Crystal, Symmetry, System, Functional, Remark, Result, experiment
BaCaZrTiO6, F-43m, -, SevenNet-0 (machine-learned potential), -, highest zone-centre vibration of the computed cell 804.7 cm⁻¹, -
(10-10)-oriented trigonal InSc2N3 surface, "P-3m1, trigonal", 14.0 Å thin film, GGA-PBEsol, -, mean distance to the nearest neighbour 2.142 Å; distance between the film's outermost nuclei 12.85 Å; shortest distance between two atoms 1.985 Å, -
hexagonal AlBNP, "P-6m2, hexagonal", "neutral B antisite on the P site, calculated in a cell of 48 atoms", PBE+D3(BJ), -, net spin moment of the cell 0.084 μB; largest spin moment on one atom 0.010 μB, -
Sb2SSeI2, Pmc21, -, LDA, -, mean electron effective mass 0.30 m_e, -
trigonal MoSSe, "P-3m1, trigonal", "isolated sheet, 4-layer-thick film", revPBE, -, ionization energy 5.19 eV, -
tetragonal MgNa4Te2BrCl, "I4mm, tetragonal", -, r²SCAN, doubtful: it includes the strain energy of another functional's geometry, energy of mixing from Na4MgTe2Cl2 and Na4MgTe2Br2 in the I4/mmm structure -1.309 meV/atom, -
L21 MnCo2Si, -, -, LDA, "doubtful: the average over energy may be far from the value at the Fermi level itself, and can even change the other way", density of states within about 0.2 eV of the Fermi level 0.421 states/eV per atom; spin polarisation near the Fermi level 41.02 %, -
(111)-oriented L12 Cu3Au surface, -, 8.7 Å thin film, GGA-PBE, -, work function 4.82 eV, -
zinc-blende InSb, F-43m, -, RPBE, -, calculated gap between filled and empty levels 0.000 eV, -
orthorhombic KRbS3, "Cmc2_1, orthorhombic", -, GGA-PBEsol, -, lattice constant a 7.365 Å; lattice constant b 10.01 Å; lattice constant c 7.476 Å; density 2.662 g/cm³; mean distance to the nearest neighbour 2.531 Å; mean distance from K to its 9 nearest neighbours 3.337 Å, -
MoSi2-type AlAu2, I4/mmm, "(001) surface, 13.1 Å film", GGA-PBEsol, doubtful, distance between the film's outermost nuclei 11.66 Å, -
monoclinic MgCaH4, "P2_1/m, monoclinic", -, PBE0@PBE, -, calculated widest gap near the Fermi level 4.104 eV; calculated gap between filled and empty levels 4.104 eV, -
monoclinic ordered AlP0.8As0.2, "Cm, monoclinic", "neutral P monovacancy (site 1 of 2), calculated in a cell of 30 atoms", GGA-PBEsol, doubtful: it relaxed to a cell whose proportions differ from the given one's by over 8%, net spin moment of the cell 0.998 μB; largest spin moment on one atom 0.048 μB, -
ZnCd2Se2Te, P3m1, "(11-20) surface, 4.4 Å film", r²SCAN, -, electron affinity 3.48 eV, -
(100)-oriented orthorhombic PtTiSi2 surface, "Pmn2_1, orthorhombic", 6.0 Å thin film, PET-MAD-S 1.6 (machine-learned potential), -, surface energy 1.32 J/m2, -
Cu4TiP2As2, P4/mmm, "S substituting for P (4-fold site), 1 in 8", GGA-PBEsol, -, lattice constant a 3.509 Å; lattice constant c 11.60 Å; mean distance from the doped site to its 4 nearest neighbours 2.478 Å; change in volume per atom -0.093 %, -
trigonal Al3AsSb2, "P3m1, trigonal", -, MACE-MPA-0 (machine-learned potential), -, bulk modulus 57 GPa, -
hexagonal ordered W0.5Mo0.5S2, "P-6m2, hexagonal", "neutral S self-interstitial, biaxial ε_∥ = -3% on (0001), 24 atoms/cell", PBE0, -, calculated widest gap near the Fermi level 1.980 eV; calculated gap between filled and empty levels 1.980 eV, "undoped W0.5Mo0.5S2 (alloy, P63/mmc): band gap 1.4 eV (photoluminescence at ambient conditions)"
tetragonal ordered Ga0.2Al0.8P, "I-4, tetragonal", -, PBE+D3(BJ), -, calculated band gap 1.68 eV, -
BaHfN2, R3m, "(11-20) surface, 9.1 Å film", optB88-vdW, -, surface energy 0.95 J/m2, -
(100)-oriented monoclinic ordered TiGe0.5Si1.5 surface, "C2, monoclinic", 6.3 Å thin film, MACE-MPA-0 (machine-learned potential), -, surface energy 1.67 J/m2, -
periclase (magnesia), -, "(001) facet, 8.5 Å thin film", r2SCAN+rVV10, -, ionization energy 5.54 eV, MgO (Fm-3m): ionisation energy 6.7 eV (MIES)
(0001)-oriented rhombohedral lanthanum oxyfluoride surface, -, 13.4 Å thin film, r²SCAN, -, electron affinity 1.32 eV, -
(0001)-oriented corundum-type indium sesquioxide surface, "R-3c, rhombohedral", 9.7 Å thin film, PBE+D3, -, electron affinity 5.32 eV, In2O3 (Ia-3): electron affinity 4.5 eV